Computed values

W2Mo2S7Se in Pm, -2% strain applied along the [010] axis | GFN1-xTB (tight binding) | volume 17.3 Å³ per atom
BaMgTe2O7 in Ama2, +3% strain applied along the [100] axis | GGA-PBE | volume 14.9 Å³ per atom; vs expt.: unstrained BaMgTe2O7 (Ama2): volume = 14.04 Å³/atom (296 K, diffraction)
HfWSi in P3m1 | PET-OMat-S (machine-learned potential) | volume 18.0 Å³ per atom
ordered In0.75Al0.25N in P3m1 | MACE-MPA-0 (machine-learned potential) | volume 14.7 Å³ per atom
PdNb2S3Se3 in Cm, +1.6% uniaxial strain along [010] | PBE+D3(BJ) | volume 20.0 Å³ per atom
magnesite (MgCO3) in R-3c | SCAN | volume 9.1 Å³ per atom; vs expt.: volume = 9.32 Å³/atom (diffraction)
Ru2RhNi in Pmmm | WC | volume 12.9 Å³ per atom
MnCoNi6 in P4/mmm, +0.8% biaxial strain in the (001) plane | MEAM (force field) | volume 11.2 Å³ per atom
anti-Ruddlesden-Popper Sr4P2O in I4/mmm, under biaxial strain of +1.5% in the (001) plane | GGA-PBE | volume 27.3 Å³ per atom
SnGe2O6 in C2, C2 order with 33% unlike pairs | MACE-MPA-0 (machine-learned potential) | volume 15.7 Å³ per atom
ordered Ge0.75Si1.25C in Pm, P = 10 GPa | GGA-PBE | volume 12.8 Å³ per atom
CsTaS3 in P63mc | SevenNet-0 (machine-learned potential) | volume 29.9 Å³ per atom
hcp copper in P63/mmc, P = 9 GPa | GFN1-xTB (tight binding) | volume 12.7 Å³ per atom; vs expt.: Cu (Fm-3m) at ambient pressure: volume = 11.83 Å³/atom (diffraction)
ordered AlP0.5As0.5 in Cm, P = 6 GPa | MACE-MPA-0 (machine-learned potential) | volume 20.7 Å³ per atom
LaBiSc2O6 in P3m1 | PET-OMAD-S (machine-learned potential) | volume 13.4 Å³ per atom
ordered Mg0.6Zn0.4O in R-3m, -2% strain applied along the [1-100] axis | SevenNet-l3i5 (machine-learned potential) | volume 9.8 Å³ per atom
HfZrTi2O8 in I-4 | revTPSS | volume 10.7 Å³ per atom
Hf3Si3As8 in C2 | GGA-PBEsol | volume 21.5 Å³ per atom
MoSi2C3 in Imm2 | MACE-MPA-0 (machine-learned potential) | volume 11.5 Å³ per atom
Pt3NiAl4 in R3, under biaxial strain of -0.5% in the (0001) plane | r²SCAN | volume 13.9 Å³ per atom
CuMnO2 in P-1, under biaxial strain of +3% in the (001) plane | GGA-PBEsol | volume 11.6 Å³ per atom; vs expt.: unstrained CuMnO2 (C2/m): volume = 11.38 Å³/atom (diffraction)
MnFe2Ni2 in P4/mmm, -0.75% uniaxial strain along [001] | MEAM (force field) | volume 11.6 Å³ per atom
NdZn2Ge2 in I4/mmm, P = 0.5 GPa | GGA-PBE | volume 19.6 Å³ per atom
Cu5Pt3 in P-6m2 | r²SCAN | volume 13.8 Å³ per atom
NbCr3C4 in C2/m, spin-restricted | GGA-PBE | volume 9.2 Å³ per atom
SrHfSb6 in Cm, P = 6 GPa | MACE-MPA-0 (machine-learned potential) | volume 25.5 Å³ per atom
Au (gold) in Fm-3m | GGA-PBEsol | volume 17.0 Å³ per atom; vs expt.: volume = 16.96 Å³/atom (diffraction)
ordered Sn0.2Ge0.8Se in I4/mmm | GGA-PBE | volume 23.9 Å³ per atom
BaAl2SnO6 in R32 | GGA-PBEsol | volume 11.1 Å³ per atom
body-centered cubic nickel | r²SCAN | volume 10.6 Å³ per atom; vs expt.: Ni (Fm-3m): volume = 10.94 Å³/atom (diffraction)
Ba3GeS4 in Pm-3m | GGA-PBEsol | volume 29.7 Å³ per atom
NaV6O15F in Amm2 | PBE+U | volume 11.5 Å³ per atom